DFT results

Formula, Space group, Case, Theory, Calculated min. direct gap [eV], measured
Sn₃SSe₅, #156, -4.5% strain applied along the [0001] axis, HSEsol, 1.177, "unstrained Sn3SSe5 (alloy, P-3m1): optical gap = 1.41 eV (300 K, piezoreflectance)"
SrAl₂SnO₆, #155, -, HSEsol, 1.932, -
In₂GaAl₃N₆, #8, -3.6% biaxial strain parallel to (001), PBE0@PBE, 3.407, -
ordered In₀.₂₅Ga₀.₇₅Se₀.₇₅S₀.₂₅, #156, under +4.5% shear between [112̄0] and [0001], PBE0@PBE, 1.939, -
gallium(II) sulfide, #166, -2.4% biaxial strain parallel to (0001), r²SCANh, 3.079, "GaS (3-layer polytype, R-3m): band gap = 2.55 eV (film, room-temperature photoluminescence)"
Cu4In3AlO8, P2/m, -0.5% uniaxial strain along [001], revTPSS, 0.620, -
alpha-Si3N4, P31c, +2.4% biaxial strain in the (0001) plane, WC, 4.156, "unstrained Si3N4 (P31c): optical gap = 5.6 eV (powder, diffuse reflectance edge)"
titanium dioxide(B), #12, at 4 GPa, HSE06, 4.581, "TiO2 (anatase, I41/amd) at ambient pressure: smallest direct gap = 3.5 eV"